DFT results

Ag2HgPbSTe3 (space group Cm, no. 8) by DFT (PBEsol) (remark: without LO-TO splitting) => highest zone-center phonon 247 cm⁻¹
Cs4AuI2Cl (space group P2/m, no. 10) by DFT (PBEsol) (remark: without LO-TO splitting) => highest zone-center phonon 95 cm⁻¹
TiMoSSe3 (space group P3m1, no. 156) by DFT (LDA) (remark: without LO-TO splitting) => highest zone-center phonon 386 cm⁻¹
tellurium hexafluoride (space group Im-3m, no. 229), at 8 GPa by r²SCAN+D3(BJ) (remark: without LO-TO splitting) => highest zone-center phonon 775 cm⁻¹
SrNiRuGe2 (space group I-4m2, no. 119), ε_biax = -1.5% in the (001) plane by DFT (r2SCAN) (remark: without LO-TO splitting) => highest zone-center phonon 294 cm⁻¹
BiSbSTe2 (space group Cm, no. 8) by r²SCAN+D3(BJ) (remark: without LO-TO splitting) => highest zone-center phonon 220 cm⁻¹
RbScTe2 (space group R-3m, no. 166) by DFT (LDA) (remark: without LO-TO splitting) => highest zone-center phonon 240 cm⁻¹
Ti2Co3NiAl6 (space group I4mm, no. 107), at 6 GPa by DFT (PBEsol) (remark: without LO-TO splitting) => highest zone-center phonon 406 cm⁻¹
Ir5Au (space group P4/mmm) by hybrid DFT (HSE06) (remark: without LO-TO splitting) => highest zone-center phonon 211 cm⁻¹
CS2 (space group Pa-3) by HSE06+D3 (remark: without LO-TO splitting) => highest zone-center phonon 1576 cm⁻¹; vs observed: CS2 (Cmce): highest zone-centre phonon = 1530 cm⁻¹ (ATR infrared)
Cd4Zn2SeS3Te2 (space group C2), -4.5% biaxial strain in the (001) plane, other dimensions held by DFT (r2SCAN) (remark: without LO-TO splitting) => highest zone-center phonon 328 cm⁻¹
RbMgAgTe2 (space group I-4m2), -0.5% uniaxial strain along [001] by DFT (PBEsol) (remark: without LO-TO splitting) => highest zone-center phonon 254 cm⁻¹
TiCu3 (space group Fm-3m), on the lattice of VCu3 by MACE-MPA-0 (machine-learned potential) (remark: without LO-TO splitting) => highest zone-center phonon 265 cm⁻¹
SrLa2S2F4 (space group I4/mmm, no. 139), ε_biax = -0.5% in the (001) plane by hybrid DFT (HSE06) (remark: without LO-TO splitting) => highest zone-center phonon 380 cm⁻¹
CsClF6 (space group R-3), -0.8% biaxial strain in the (0001) plane by DFT (r2SCAN) (remark: without LO-TO splitting) => highest zone-center phonon 578 cm⁻¹
ScTiW4 (space group F-43m, no. 216) by SevenNet-0 (machine-learned potential) (remark: without LO-TO splitting) => highest zone-center phonon 196 cm⁻¹